First-principles data

Crystal	Space group	System	measured	Method	Remark	Result
Au2NiIn	I4/mmm	-	-	PBEsol	-	formation energy per atom -0.07 eV atom⁻¹
lonsdaleite elemental silicon	-	+1% axial strain in the [0001] direction	unstrained Si (4-layer polytype, P63/mmc): highest zone-centre phonon = 516 cm⁻¹ (powder, Raman at room temperature)	r²SCAN	without LO-TO splitting	maximum zone-center phonon frequency (no LO-TO splitting) 512 1/cm
rhombohedral CaYAsS	R3m, rhombohedral	-	-	r²SCAN	-	formation energy per atom -2.07 eV atom⁻¹
LiHfPtIn	F-43m	-	-	PBEsol	-	B0 140 GPa
orthorhombic CaZnGa2Si	Imm2, orthorhombic	-	-	HSE06	doubtful: it includes the strain energy of another functional's geometry	formation energy per atom -0.30 eV atom⁻¹
tetragonal ordered Zn0.5Cd0.25Hg0.25S	P-42m, tetragonal	-	-	HSE06	-	cell volume per atom 22.7 A^3/atom
Y2HfTi3Ir4	C222	+0.8% uniaxial strain along [100]	-	r²SCAN	without LO-TO splitting	maximum zone-center phonon frequency (no LO-TO splitting) 320 1/cm
tetragonal LiCa2NS	P4/mmm, tetragonal	-	-	PBEsol+D3	-	formation energy per atom -1.55 eV atom⁻¹
Mg2LiInSe4	Cm	-	-	PBEsol	-	formation energy per atom -1.01 eV atom⁻¹
monoclinic ordered In0.5Ga0.5S0.5Te0.25Se0.25	Pm, monoclinic	-	-	PBEsol	-	cell volume per atom 24.3 A^3/atom
orthorhombic CuPSe	Pmn21, orthorhombic	-	-	HSE06	-	cell volume per atom 17.8 A^3/atom
trigonal CaCo2O6	P-31m, trigonal	+2.25% axial strain along [11-20] at fixed cross-section	-	PBEsol	-	N(E) within ~0.2 eV of EF 0.550 states/eV per atom; spin polarisation of the electronic states near the Fermi level -94.95 %; largest on-site spin moment 1.125 Bohr magnetons; strain energy per atom 4.191 meV per atom; σ (uniaxial, tension positive) 5.291 GPa